formula & space group & case & theory & volume [Å³/atom] & measured \\
\hline
SnW3Se6Te2 & Pm & - & PBE+D3(BJ) & 22.6 & - \\
NbV3Se8 & C2/m & - & r²SCAN & 20.4 & - \\
PbHfO$_{3}$ & I4/mcm & - & PBE & 14.1 & PbHfO3 (Pbam): volume 14.10 Å³/atom (100 K, diffraction) \\
InAuO & Cmme & -2.25% biaxial strain in the (001) plane & PBE & 21.4 & - \\